Formula  Symmetry  System  lab value  Theory  Remark  Result
magnesium titanium nickel antimonide MgTiNi2Sb2  I-42d, No. 122  -  MgTiNi2Sb2 (alloy, F-43m): band gap 0.22 eV (thermal activation of electrical conductivity)  HSE06  -  calculated least direct gap 0.54 eV
lithium rhodium germanide LiRh2Ge  Fm-3m, No. 225  -  -  PBEsol  -  logarithmic mean energy of the phonons that couple 19.6 meV; product of λ and the phonons' mean square energy 72 meV²
magnesium platinum germanide MgPtGe  Pnma, No. 62  wavelength: 633, thickness: 10  -  PBEsol, for the best-conducting or the mean polarisation  above a zero of ε1 at 3.03 eV that is too damped to count  energy of the lowest plasmon for the best-conducting or the mean polarisation 15.92 eV
D022 TaPd3  -  -  -  r2SCAN  -  density 13.68 g/cm³; cohesive energy 5.55 eV/atom; states at Fermi level 0.33 per eV per atom
K2In2SnO6  C2/m  -  -  r2SCAN's bands fitted to HSE06's (with spin-orbit coupling)  -  band gap of the bands used, in HSE06 with spin-orbit coupling 3.86 eV
sodium yttrium ruthenium hydride NaYRuH6  F-43m, No. 216  -  -  r2SCAN  -  volume 9.5 Å³/atom
SnGe2S3  P3m1, No. 156  -  -  r2SCAN  -  energy of formation -0.25 eV/atom
LaGaGeI  P-3m1, No. 164  temperature: 300  -  Boltzmann equation in PET-MAD, on a structure that the potential relaxed and DFT didn't  -  share of the lattice thermal conductivity that is tunnelling between modes at 300 K by the Boltzmann equation in a learned potential 1 %; share of the heat-carrying phonons' scattering that is by four-phonon collisions at 300 K by the Boltzmann equation in a learned potential 8 %; free path beyond which half of the heat is carried at 300 K by the Boltzmann equation in a learned potential 42.4 nm
CuAlP4  P41  -  -  r2SCAN  -  electronic permittivity 10.44; lowest optical vibration at Γ 66 cm⁻¹; highest vibration at Γ, with the longitudinal shift 483 cm⁻¹
iron nitride Fe2N  P-1, No. 2  -  Fe2N (ζ, Pbcn): saturation moment per atom 0.033 μB  r2SCAN  -  net moment 1.05 μB/atom
manganese copper silicide Mn7CuSi13  Cc, No. 9  gap: own, wavelength: 2000, thickness: 500  -  r2SCAN with independent particles and r2SCAN's gap, at long wavelengths  -  long-wave refractive index by independent particles 5.06; long-wave birefringence by independent particles 0.370
LuSBr  Pmmn, No. 59  -  -  an independent-particle absorption spectrum (r2SCAN+rVV10, shifted to HSE06's gap)  -  photon energy at which absorption reaches 1 per μm 4.49 eV; electronic permittivity by independent particles 4.58; Abbe number 19.9; spread of the onset of absorption between polarisations 0.09 eV; calculated height of the onset of absorption above the band gap 0.70 eV